First-principles data

Compound & Space group & System & Functional & Remark & Result & measured \\
\hline
GaAl3O6 & Cm & +1% uniaxial strain along [100] & DFT (PBE) & - & average volume per atom 10 Å3/atom & - \\
ordered In$_{0.75}$Ga$_{0.25}$P & Amm2 & - & GW (G0W0@PBE) & - & theoretical energy gap 1.2 eV & In0.75Ga0.25P (P63mc): band gap 1.6 eV (nanostructure, 10 K, photoluminescence assigned to band-to-band emission) \\
ordered CdS$_{0.75}$Se$_{0.25}$ & Pm & - & DFT (PBEsol) & - & lowest zone-centre optic mode frequency (negative when imaginary) 37.73 cm⁻¹ & - \\
NiSi$_2$ & Fm$\bar{3}$m & +3% [001] uniaxial strain & DFT-LDA & - & DOS within ~0.2 eV of E$_F$ 0.291 states/eV per atom; mean Fermi speed 6.601 10⁵ m/s; energy relative to the unstrained structure 3.061 meV/atom; uniaxial stress (+ tensile, − compressive) 2.866 GPa & - \\
ScTaPd$_6$ & P4/mmm & +3% [110] uniaxial strain & PET-OMat-S (machine-learned potential) & - & average volume per atom 16 Å3/atom & - \\
NbHfPb$_2$O$_6$ & P4/mmm & -1.2% (110) biaxial strain & DFT (PBEsol) & - & (110) out-of-plane strain 1.402 % & - \\
Y$_2$GaAl$_2$N$_5$ & R3m & - & DFT-LDA & - & CBM effective mass 0.24 m0 & - \\
Ta4WMo3N8 & C2/m & +0.75% biaxial strain in the (010) plane & r2SCAN meta-GGA & - & DOS within ~0.4 eV of E$_F$ 0.395 states/eV per atom; energy relative to the unstrained structure 2.527 meV/atom; average in-plane normal stress (+ tensile, − compressive) 5.134 GPa & - \\
InGaZnO$_4$ & R3m & +1% [11$\bar{2}$0] uniaxial strain & DFT (PBEsol) & - & average volume per atom 12 Å3/atom & - \\
Sc$_2$InGaO$_6$ & P$\bar{3}$m1 & - & r2SCAN meta-GGA & - & average volume per atom 12 Å3/atom & - \\
CoAl$_7$ & P2/m & (001) in-plane biaxial strain of -1.5% & DFT (PBEsol) & - & maximum distance from Al to its first-shell neighbors 2.983 Å; (001) out-of-plane strain 1.599 % & - \\
Pt$_3$S$_2$Se$_4$ & C2/m & - & PBE+D3(BJ) & - & shortest bond length from S to its first coordination sphere 2.411 Å; maximum distance from S to its first-shell neighbors 2.411 Å & - \\
InB2N2As & P3m1 & - & r²SCAN+D3(BJ) & - & mass per unit volume 6.181 g/cc; mean NN distance 1.816 Å; unit-cell parameter a 2.691 Å; length of lattice vector c 10.25 Å; average As-site bond length (first coordination sphere) 2.171 Å & - \\
Ni$_3$Cu$_4$ & I4/mmm & - & LDA (VWN) & - & DOS within ~0.2 eV of E$_F$ 0.910 states/eV per atom; degree of spin polarisation around E$_F$ -37.89 %; largest on-site spin moment 0.379 μB & - \\
ScSi2NbO8 & I-4m2 & -1.2% biaxial strain in the (110) plane & LAK & - & hole effective mass (harmonic mean over directions) 2.559 m0; energy relative to the unstrained structure 3.598 meV/atom; average in-plane normal stress (+ tensile, − compressive) -4.469 GPa & - \\
AuGa$_3$ & Amm2 & under +4.5% shear between [010] and [100] & DFT (PBEsol) & - & mean NN distance 2.685 Å; shortest bond length from Ga to its first coordination sphere 2.677 Å; maximum distance from Ga to its first-shell neighbors 3.059 Å & - \\
WO$_2$ & P6$_3$/mmc & - & r²SCAN+rVV10+SOC & - & average volume per atom 11 Å3/atom & WO2 (P21/c): volume 11.09 Å³/atom (diffraction) \\
TaNb$_2$P$_3$ & Cm & - & DFT (PBE) & - & lowest zone-centre optic mode frequency (negative when imaginary) 114.5 cm⁻¹ & - \\
A15 Mo$_3$Ga & - & (001) in-plane biaxial strain of +1.5% & DFT (PBE) & - & average volume per atom 16 Å3/atom & unstrained Mo3Ga (Pm-3n): volume 15.06 Å³/atom (65 K, diffraction) \\
B2 InY & - & - & rSCAN & - & average volume per atom 26 Å3/atom & volume 27.65 Å³/atom (diffraction) \\
Al$_2$Se$_3$ & R3 & (0001) in-plane biaxial strain of +0.75% & PBE+D4 & - & CBM effective mass 0.18 m0 & - \\
AlGa$_5$N$_6$ & P$\bar{6}$m2 & - & PBE+D3(BJ) & doubtful & hole effective mass (harmonic mean over directions) 1.787 m0 & - \\
YSc2Al2N5 & R3m & - & PET-OMat-S (machine-learned potential) & without LO-TO splitting & top zone-centre optical mode 690 cm⁻¹ & - \\
Ti7V & P-6m2 & - & DFT (PBE) & - & heat of formation 0.1 eV per atom & - \\
FePtPdNi & Pmmm & (001) in-plane biaxial strain of +1% & EAM (force field) & - & average volume per atom 13 Å3/atom & - \\
CoMnV$_2$O$_7$ & C2 & -3% [010] uniaxial strain & DFT (PBEsol) & - & maximum distance from O to its first-shell neighbors 2.278 Å; average strain perpendicular to the loading direction 0.919 % & - \\
AuMnSb & I$\bar{4}$m2 & - & DFT (PBE) & - & magnetization M 0.0 Bohr magnetons per atom & - \\
3R-MoS$_2$ & R3m & (0001) in-plane biaxial strain of -0.5% & r2SCAN meta-GGA & - & theoretical energy gap 0.9 eV & - \\
Hf$_6$C$_5$N & C2/m & - & DFT-LDA & - & average volume per atom 12 Å3/atom & - \\
Pb$_3$GeSn$_2$ & P3m1 & under 4 GPa pressure & r2SCAN meta-GGA & - & average volume per atom 33 Å3/atom & - \\
α-PbF$_2$ & Pnma & +1% biaxial strain in (010), no Poisson relaxation & DFT (PBEsol) & - & lowest zone-centre optic mode frequency (negative when imaginary) 23.42 cm⁻¹; one-third of the trace of the high-frequency dielectric tensor 3.648; directionally averaged long-wavelength refractive index 1.910 & unstrained PbF2 (Pnma): refractive index 1.847 (at 589 nm, 9-coordinate polymorph); unstrained PbF2 (fluorite, Fm-3m): electronic permittivity 2.9 (approximate value) \\
GeSb2Se2Te2 & - & sheet, +2% uniaxial strain in its plane, at right angles to a shortest lattice vector, other dimensions held & r2SCAN meta-GGA & doubtful & EA 4.1 eV & - \\